r²SCAN+rVV10 predicts that the point defect H_i in Ba2P3Zn2 [C2/m] has a change in total cell magnetisation on addition of one hydrogen atom of 0.00 μ_B.

r2SCAN predicts that a NiSmTi(001) slab [P4/nmm] (remark: on (001), N next to Sm, H to Ni, Sm and Ti) has a r2SCAN final-state (FS) energy of NH3 split into neighbouring adsorbates of -2.10 eV.

r²SCAN+U gives HfV2O6 [Pbcn] a net magnetization of 0.22 Bohr magnetons per atom.

DD-r²SCANH with spin-orbit coupling predicts that BaSi2O5 [Cmce] has a lowest direct band-to-band transition energy minus band gap in DD-r2SCANH of 0.00 eV.

r²SCAN+rVV10 gives a C2OZr8(110) slab [C2/m] a surface energy σ of 2.08 J/m^2.

HSE06 gives monocalcium aluminate (CaAl2O4) [P21] a computed E_gap of 6.02 eV.

rev-vdW-DF2 gives InGaSe2 [P3m1] a net magnetization of 0.00 Bohr magnetons per atom.

r²SCAN+rVV10 predicts that CaIr4Y [F-43m] has an E_form of -0.69 eV/atom.

r2SCAN predicts that the neutral point defect V_Cu in AsCuPtSe2 [Cmc21] (Cu-rich regime) has a formation energy of 0.45 eV.

r²SCAN+rVV10 predicts that a Cd4SSeTe2(102) slab [I-42m] has a surface energy σ of 0.41 J/m^2.

r2SCAN predicts that Al2Cu3Pt3 [Pmmm] has an E_form of -0.62 eV/atom.

r2SCAN gives the neutral point defect V_Zn in AgGaSe3Zn [I-42d] a total magnetic moment difference (cell with one vacancy minus perfect cell) of 0.00 μ_B.

r2SCAN predicts that a Ge4La3Pd4(103) slab [Immm] has an electron work function of 3.11 eV.

the study of a defect (r²SCAN, against HSE06's band edges, with one trapped carrier's self-interaction removed) predicts that the point defect V_O in MoO5Zr [C2/c] has an energy of formation of the defect with the Fermi energy at the gap centre, in the growth limit that favours it of -0.38 eV.

r2SCAN gives L12 NiPt3 [Pm-3m] a largest atomic magnetic moment of 1.08 μ_B, a μ_0M_s of 0.00 T, an absolute value of the spin polarization at EF of 0.00 % and an energy advantage of parallel spin alignment over the best alternative arrangement of -24 meV per magnetic atom.

r²SCAN+rVV10 gives AgBa6In3 [P21/m] an incompressibility of 20 GPa.

RPBE predicts that Hf2NZn [Cmcm] has an oxygen adsorption energy calculated with the RPBE functional of -1.63 eV, a carbon adsorption energy calculated with the RPBE functional of 2.19 eV and a RPBE adsorption energy of C relative to that of O of 3.81 eV.

r2SCAN predicts that BeSnP2 [I-42d] has a donor level depth EC − ED (hydrogenic model) of 44.7 meV, an effective donor Bohr radius aD of 13.1 Å and a static relative permittivity εr screening a point charge of 11.7.

RPA, on RPBE's structures gives a MoW7(110) slab [Im-3m] (sites: 2) a RPA adsorption energy of CO of -1.61 eV.

r2SCAN gives a NbTa6W3(31-1) slab [P21/m] an electron work function of 4.82 eV.

r2SCAN predicts that GaRhTa [P63/mmc] has a mass density of 12.99 g/cm^3, a ΔE vs. competing phases of 45 meV atom⁻¹, a cohesion energy of 5.97 eV/atom and a DOS at the Fermi level of 0.56 per eV per atom.

r²SCAN+rVV10 gives C2PbZr4 [Cmcm] a net magnetization of 0.00 Bohr magnetons per atom.

the study of doping limits (r²SCAN, against HSE06's band edges) gives Ca2GaO6Sb [P21/c] a p-type Fermi-level pinning energy above the valence-band maximum of 1.94 eV and an n-type doping limit below the CBM of 0.50 eV.

r2SCAN predicts that Al3Fe4Ga [P4/mmm] has an E_form of -0.22 eV/atom.

HSE06 predicts that BaNpO4 [Pbcm] has a computed direct gap Eg^dir of 3.78 eV.

r2SCAN predicts that a N4O2Ti9(01-13) slab [P-3c1] has a surface energy σ of 2.31 J/m^2.

r2SCAN predicts that GeSiO4 [I-4] has a clamped-ion permittivity ε∞ computed with the r2SCAN functional of 2.39.

r2SCAN gives As3PSi2Zn2 [C2] an incompressibility of 81 GPa.

r²SCAN+U predicts that Nd4V5Si4O22 [P-1] has an E_form of -3.17 eV/atom.

the study of doping limits (r²SCAN+rVV10, against HSE06's band edges) predicts that CdMgSTe [R3m] has an n-type doping limit below the CBM of -0.086 eV and a p-type Fermi-level pinning energy above the valence-band maximum of -0.63 eV.

HSE06, as a correction to r²SCAN+rVV10 gives an In2MgSe2Te2(10-1) slab [C2] a HSE06 ionization potential of 6.39 eV and an electron affinity χ of the lowest-energy surface calculated with HSE06 of 4.45 eV.

Measurements on Ag2Se (P212121) find a volume of 19.80 Å³/atom (diffraction). r²SCAN+rVV10 predicts that Ag2Se [P212121] (no spin) has a volume per atom of 19.7 A^3/atom.